Simulation summary

crystal & space group & case & theory & remark & atomic volume [Å^3/atom] & lab value \\
\hline
SiC & Pmm2 & - & rev-vdW-DF2 & - & 13.6 & SiC (51-layer polytype, R3m): volume = 10.34 Å³/atom (diffraction) \\
K$_5$NiAs$_2$ & #194 & - & DFT (PBE) & - & 34.0 & - \\
Ga$_2$AlN$_3$ & #164 & at 8 GPa & DFT (PBE) & - & 9.0 & - \\
Hf$_3$Al$_3$C$_5$ & #194 & -0.5% equibiaxial strain in (0001) & DFT (PBE) & - & 11.9 & - \\
ZrTiNi$_2$Si$_4$ & #6 & +1.5% equibiaxial strain in (010) & DFT-LDA & - & 13.4 & - \\
zinc-blende SnC & F-43m & - & DFT (PBE) & - & 16.5 & - \\
InGaAsSb & #6 & - & SevenNet-0 (machine-learned potential) & - & 29.9 & - \\
Al$_8$AsP$_3$Sb$_4$ & #160 & at 3 GPa & DFT (PBEsol) & - & 23.9 & - \\
SrMn$_2$Si$_2$O$_7$ & #63 & - & PBE+U & - & 14.7 & - \\
SnGeO4 & F-43m & - & DFT (PBEsol) & - & 24.6 & - \\
SnTeO$_4$ & #65 & at 5 GPa & PBE+D3(BJ) & - & 13.4 & - \\
Sr$_2$Hg$_2$CTe & #174 & at 0.5 GPa & DFT (PBE) & - & 27.0 & - \\
Na3SbAs2Cl2 & Fmm2 & - & DFT (PBEsol) & - & 23.6 & - \\
MgZnSe2 & R3m & -1.5% uniaxial strain along [0001] & PET-OMAD-S+D3(BJ) (machine-learned potential) & - & 23.3 & - \\
R8 Ge & - & - & revPBE & - & 22.3 & Ge (Fd-3m): volume = 22.63 Å³/atom (298 K, diffraction) \\
Zn$_6$GaAl$_3$O$_{12}$ & #8 & +2% uniaxial strain parallel to [001] & MACE-MPA-0 (machine-learned potential) & - & 11.1 & - \\
ordered Hf$_{0.25}$Zr$_{0.75}$O$_2$ & #123 & at 5 GPa & SevenNet-0 (machine-learned potential) & - & 11.0 & - \\
Mg$_3$CuO$_4$ & #221 & -0.5% equibiaxial strain in (001) & DFT (PBEsol) & - & 9.3 & - \\
CoAl2O4 & Fd-3m & -3.6% uniaxial strain along [110] & DFT-LDA & - & 9.0 & - \\
Sc4InN5 & Immm & -1.2% uniaxial strain along [001] & DFT (PBEsol) & - & 11.3 & - \\
Ga$_3$AlP$_2$N$_2$ & #156 & - & PET-MAD-S 1.6 (machine-learned potential) & - & 15.6 & - \\
TiVSiGe & #6 & - & DFT (PBEsol) & - & 14.1 & - \\
Cu$_2$Cd & #194 & +1% uniaxial strain parallel to [11$\bar{2}$0] & DFT (PBEsol) & - & 14.2 & - \\
orthorhombic perovskite RbNbO$_3$ & - & -1.5% equibiaxial strain in (001) & DFT (PBE) & - & 14.3 & unstrained RbNbO3 (Amm2): volume = 13.63 Å³/atom (300 K, diffraction) \\
Ce$_2$SnS$_5$ & #55 & +0.5% equibiaxial strain in (100) & CHGNet 0.3.0 (machine-learned potential) & doubtful: it relaxed to a cell whose proportions differ from the given one's by over 8% & 22.4 & - \\
Mg$_2$SiO$_4$ & #227 & - & DFT (PBEsol) & - & 9.5 & volume = 9.36 Å³/atom (diffraction) \\
Al$_3$PAs$_2$ & #44 & - & GFN1-xTB (tight binding) & - & 21.5 & - \\
La$_2$FeP$_2$Se & #187 & - & DFT (PBEsol) & - & 29.8 & - \\
NbNiGe2Si2 & C2 & - & DFT (PBEsol) & - & 14.6 & - \\
B1 LaAs & - & -3.6% equibiaxial strain in (001) & r2SCAN meta-GGA & - & 28.0 & unstrained LaAs (Fm-3m): volume = 29.09 Å³/atom (diffraction) \\
Cd4SeTe3 & P3m1 & - & bond-order (force field) & - & 32.3 & - \\
AuCu$_3$Sn$_4$ & #12 & +0.8% equibiaxial strain in (001) & r2SCAN meta-GGA & - & 19.9 & - \\